Formula	Symmetry	System	Theory	Remark	Result	experiment
In6Ga4As5P3Sb2	Cm	-	MS0	doubtful: it includes the strain energy of another functional's geometry	energy of mixing ΔE_mix (reference states: In3Ga2P4Sb and In3Ga2As4Sb, both in space group R3m) 6.664 meV/atom	-
MnCuGa (10-10)	P-62m	8.1 Å thick	DFT-PBEsol	-	electronic density of states near the Fermi level (within about 0.2 eV) 0.637 states/eV per atom; spin polarization ratio near the Fermi energy -45.07 %; largest atomic spin magnetic moment 3.432 μ_B	-
C40 TaSi2	P6422	(11-20) surface, 3.2 Å film	HSEsol	-	calculated band gap 0.00 eV	bulk TaSi2 (P6422): band gap 0 eV (a metal, no gap)
CaIrPtSi2 (100)	P4/nmm	8.2 Å thick	DFT-HSE06	-	E_vac − EF 4.17 eV	-
Ba3CaTa2O9	P-3m1	W substituting for Ta, 1 in 6	vdW-DF2	doubtful: it includes the strain energy of another functional's geometry	substitution energy E_sub 3.50 eV	-
GdRu2B2 (010)	Fddd	4.4 Å thick	PET-OMat-S (machine-learned potential)	-	surface energy γ 2.03 J/m2	-
KBaVF6	P3m1	neutral point defect Va_F (site 2 of 2), 27 atoms per supercell	optB88-vdW	-	calculated largest spacing between adjacent energy levels near the Fermi level 4.223 eV; calculated highest occupied to lowest unoccupied eigenvalue gap 0.000 eV	-
Cs2K2CdP2 (11-20)	R-3m	11.5 Å thick	DFT-HSE06	-	electron affinity 1.76 eV	-
Mg2SiO4	P-3m1	Cu substituting for Mg (site 2 of 2), 1 in 12	DFT-HSE06	-	substitution energy E_sub 4.74 eV	-
Ga2AlN2P	P3m1	point defect Sn_Ga (next to 4 N), on 1 of 8 sublattice sites	DFT-PBEsol	-	electronic density of states near the Fermi level (within about 0.4 eV) 0.151 states/eV per atom	-
CaLa2Cu3	P4/mmm	Hf substituting for La, 1 in 8	DFT-r2SCAN	-	electronic density of states near the Fermi level (within about 0.4 eV) 0.748 states/eV per atom	-
K2NiF4-type Ba2SnO4	-	Re substituting for Sn, 1 in 5	DFT-r2SCAN	-	cell spin magnetic moment 3 μ_B	-
Mo3WOs2Te8	P1	-	DFT-HSE06	-	mean W–neighbor distance (9 nearest neighbors) 2.730 angstrom	-
Cd3TeSe2	C2	-	DFT-HSE06	doubtful: it includes the strain energy of another functional's geometry	E_f -0.58 eV/atom	-
Pd3Ni7	P-6m2	-	DFT-PBEsol	-	E_f 0.11 eV/atom	-
Ru2CoNi2Al5	P4/mmm	neutral point defect Vac_Ni, 40 atoms per supercell	DFT-r2SCAN	-	maximum host-atom displacement Δr_max 0.052 angstrom	-